| Compound | Functional | V/N [A^3/atom] | measured |
|---|---|---|---|
| marcasite FeS2 | r2SCAN | 13.5 | volume 13.61 Å³/atom (diffraction) |